Calculated properties

tetragonal InAgPt2 [P4/mmm]
functional: MS1
atomic volume: 16.3 Å^3/atom

SrCaNi2Ag2Si4 [C222]
functional: mBEEF
atomic volume: 17.5 Å^3/atom

Sb4GaP4As [Imm2]
functional: r²SCAN
atomic volume: 26.6 Å^3/atom

monoclinic Pt2WSnS4Se4 [C2/m]
functional: r²SCAN+rVV10
atomic volume: 21.5 Å^3/atom

tetragonal H4NBr
functional: SCAN+rVV10
atomic volume: 10.6 Å^3/atom
experiment: volume 11.70 Å³/atom (diffraction)

NbW2Mo9 [Immm], +0.75% biaxial strain in the (010) plane
functional: HISS
atomic volume: 15.7 Å^3/atom

trigonal LaMg2As2 [P-3m1]
functional: r²SCAN
atomic volume: 24.1 Å^3/atom

orthorhombic TaNbAsBi [Pmm2]
functional: PET-OMAD-S (machine-learned potential)
atomic volume: 19.8 Å^3/atom

MnP-type WP, -2% isotropic strain within the (010) plane
functional: GGA-PBEsol
atomic volume: 14.0 Å^3/atom
experiment: unstrained WP (Pnma): volume 14.39 Å³/atom (diffraction)

Pb4GeCSn2 [R3m]
functional: PET-OMAD-S (machine-learned potential)
atomic volume: 31.5 Å^3/atom

NaBeSb [P4/nmm]
functional: r²SCAN
atomic volume: 21.4 Å^3/atom
experiment: NaBeSb (P63/mmc): volume 23.10 Å³/atom (diffraction)

trigonal Cd2MgSe3 [P-3m1]
functional: r²SCAN+D3(BJ)
atomic volume: 21.8 Å^3/atom

hexagonal SiC [P63/mmc]
functional: SevenNet-l3i5 (machine-learned potential)
atomic volume: 8.5 Å^3/atom
experiment: SiC (R3m): volume 10.35 Å³/atom (diffraction)

Nb2WMo [C2/m]
functional: DFT-LDA
atomic volume: 16.1 Å^3/atom

Pd3In2 [I4/mmm]
functional: r²SCAN
atomic volume: 16.9 Å^3/atom

trigonal MoWC [P-3m1]
functional: optB86b-vdW
atomic volume: 12.5 Å^3/atom

MgAs2P2 [P21/c]
functional: GGA-PBEsol
atomic volume: 21.2 Å^3/atom

monoclinic GeHfO4 [P21/c]
functional: r²SCAN
atomic volume: 10.9 Å^3/atom
experiment: GeHfO4 (I41/a): volume 10.34 Å³/atom (diffraction)

tetragonal Au5Sc [P4/mmm]
functional: optB88-vdW
atomic volume: 18.5 Å^3/atom

trigonal Mo3ZrS6Te2 [P3m1]
functional: BEEF-vdW
atomic volume: 22.1 Å^3/atom

hexagonal AgNi6Sb [P-6m2]
functional: DFT-LDA
remark: doubtful
atomic volume: 11.8 Å^3/atom

hexagonal Ni3Cu2La [P6/mmm]
functional: GGA-PBEsol
atomic volume: 14.2 Å^3/atom

cubic CaMg3 [Fm-3m]
functional: MACE-MPA-0 (machine-learned potential)
atomic volume: 25.8 Å^3/atom

CsRbSn2O3 [R-3m], at 6 GPa
functional: SevenNet-l3i5 (machine-learned potential)
atomic volume: 21.7 Å^3/atom